Computed values

LiBiO2(OH)2 (#14) was studied in r2SCAN+D4, where its average volume per atom equals 9.3 A^3/atom.

V2Al3C (#194) was studied in r2SCAN+rVV10, where its average volume per atom equals 13.3 A^3/atom.

Within DFT-r2SCAN, V3AsN (Cmcm) is found to have an average volume per atom of 12.1 A^3/atom.

Co9Ga8Sb2 (#139) was studied in DFT-r2SCAN, where its average volume per atom equals 13.3 A^3/atom.

Within DFT-r2SCAN, LaPdGa (#62) is found to have an average volume per atom of 21.7 A^3/atom.

Fe6B5C (#38) was studied in DFT-r2SCAN, where its average volume per atom equals 8.1 A^3/atom.

InPaN2 (#166) was studied in DFT-r2SCAN, where its average volume per atom equals 18.1 A^3/atom.

V4Al2CN (#164) was studied in DFT-r2SCAN, where its average volume per atom equals 11.7 A^3/atom.

Within DFT-r2SCAN, SrLa2Se4 (#122) is found to have an average volume per atom of 27.5 A^3/atom.

Y4Be3O9 (#146) was studied in DFT-r2SCAN, where its average volume per atom equals 11.5 A^3/atom.

WF5 (#2) was studied in r2SCAN+rVV10, where its average volume per atom equals 13.2 A^3/atom.

PbO (#57) was studied in DFT-HSE06, where its average volume per atom equals 21.8 A^3/atom. In experiments on it, the volume is 19.22 Å³/atom (diffraction).

Li6GaAl(O2)8 (#12) was studied in DFT-r2SCAN, where its average volume per atom equals 8.7 A^3/atom.

Sc23CmTe12S24 (#25) was studied in r2SCAN+rVV10, where its average volume per atom equals 25.1 A^3/atom.

Within DFT-r2SCAN, BaCuGe (#62) is found to have an average volume per atom of 27.1 A^3/atom.

PbDyCuSe3 (#62) was studied in DFT-r2SCAN, where its average volume per atom equals 24.3 A^3/atom.

Nd2SeS2 (#62) was studied in r2SCAN+rVV10, where its average volume per atom equals 24.5 A^3/atom.

Within DFT-r2SCAN, Cu21W11Se4S40 (#5) is found to have an average volume per atom of 22.7 A^3/atom.

NaSrAlH2F4 (#150) was studied in r2SCAN+rVV10, where its average volume per atom equals 12.8 A^3/atom.

SrMgTe2 (#62) was studied in r2SCAN+rVV10, where its average volume per atom equals 32.3 A^3/atom.

Al6C3N2 (#166) was studied in DFT-r2SCAN, where its average volume per atom equals 11.2 A^3/atom. In the lab, Al6C3N2 (R-3m) shows a volume of 11.08 Å³/atom (diffraction).

B2 HfNi (Pm-3m) was studied in DFT-r2SCAN, where its average volume per atom equals 15.7 A^3/atom.

PdPtIn2 (#63) was studied in DFT-r2SCAN, where its average volume per atom equals 18.4 A^3/atom.

ScSbS3 (P21/m) was studied in r2SCAN+rVV10, where its average volume per atom equals 23.2 A^3/atom.